At the GFN1-xTB (tight binding) level, ordered Si0.5Ge0.25Sn0.25 (R3m, no. 160) ((0001) biaxial strain, ε = +0.8%) shows a volume of 24.9 Å^3/atom.
At the PET-OMAD-S (machine-learned potential) level, Si7C5 (P31m, no. 157) shows a volume of 11.6 Å^3/atom.
According to r²SCAN+rVV10, Ba4SbBiO (I4mm) has a volume of 36.6 Å^3/atom.
At the PBEsol level, ordered Ga0.25Al0.75P0.75Sb0.25 (Cm, no. 8) (-2% uniaxial deformation along [010]) shows a volume of 22.1 Å^3/atom.
At the BEEF-vdW level, Ag4AuSn (C2, no. 5) (-2.4% uniaxial deformation along [001]) shows a volume of 19.4 Å^3/atom.
At the PBEsol level, MgZn5Te6 (Pmm2, no. 25) shows a volume of 28.8 Å^3/atom.
At the rVV10 level, SnReS2Se2 (P-6m2, no. 187) shows a volume of 22.3 Å^3/atom.
According to HISS, Nb4Mn (I4/m, no. 87) has a volume of 16.6 Å^3/atom.
At the HSE06 level, FeMn3B2 (Fmm2) shows a volume of 8.3 Å^3/atom.
At the r2SCAN level, BeCd4S2Se3 (Imm2) shows a volume of 24.8 Å^3/atom.
According to LDA, LaYGaGe (Amm2, no. 38) has a volume of 23.9 Å^3/atom.
According to PET-OMat-S (machine-learned potential), LiNiP (P4/nmm, no. 129) has a volume of 13.5 Å^3/atom.
According to r²SCAN-L, TiAgCu4 (F-43m) has a volume of 13.4 Å^3/atom.
At the HSE06 level, TaVPd2Si4 (P4/mmm, no. 123) shows a volume of 13.7 Å^3/atom.
According to SevenNet-0 (machine-learned potential), Fe2Ni2Al (R-3m) has a volume of 11.6 Å^3/atom.
Experimentally, LiO (P63/mmc) at ambient pressure has a volume of 8.47 Å³/atom (diffraction). According to PET-OMat-S (machine-learned potential), LiO (P-62m) (at 9 GPa) has a volume of 7.6 Å^3/atom.
At the PET-OMAD-S (machine-learned potential) level, Ta4NbW (C2/m) shows a volume of 17.3 Å^3/atom.
According to PBEsol, Au5Ag (P4/mmm, no. 123) has a volume of 16.9 Å^3/atom.
At the vdW-DF-cx level, SrAg2GaGe (I4mm, no. 107) shows a volume of 21.4 Å^3/atom.
At the rVV10 level, MgGaAlSeS2Te (P1, no. 1) shows a volume of 26.0 Å^3/atom.
According to PET-OMat-S (machine-learned potential), Mg3Sc3Au2 (P-62m) has a volume of 21.7 Å^3/atom.
Experiment gives unstrained ZrS (P4/nmm) a volume of 19.88 Å³/atom (diffraction). At the rMS-RPBEl level, WC-type zirconium monosulfide ((10-10) biaxial strain, ε = -1%) shows a volume of 17.7 Å^3/atom.
According to PET-OMAD-S (machine-learned potential), ordered Mg0.5Cd0.5S (I41/amd, no. 141) has a volume of 18.7 Å^3/atom.
At the HSE06 level, CoAg7 (Fmmm, no. 69) shows a volume of 17.2 Å^3/atom.
According to r2SCAN, NaN3 (C2/m) has a volume of 13.8 Å^3/atom.
At the MS1 level, Ca2PF (Pmmn, no. 59) ((001) biaxial strain, ε = +3%) shows a volume of 22.5 Å^3/atom.
According to vdW-DF3-opt2, In2AlAs3 (Imm2) has a volume of 26.8 Å^3/atom.
At the PET-OMat-S+D3(BJ) (machine-learned potential) level, BeMgSn2Sb4 (I-42m, no. 121) shows a volume of 30.7 Å^3/atom.
According to Stillinger-Weber (force field), Cd4Zn3S5Te2 (R3m, no. 160) (external pressure of 3 GPa) has a volume of 23.9 Å^3/atom.
At the LDA level, ordered Mg0.5Zn0.5SnP1.5Sb0.5 (P1, no. 1) shows a volume of 24.8 Å^3/atom.
At the PBEsol level, Ta4SiCN2 (Pmm2, no. 25) shows a volume of 12.2 Å^3/atom.
According to AM05, YSH (P-6m2, no. 187) ((11-20) biaxial strain, ε = -1.6%) has a volume of 14.2 Å^3/atom.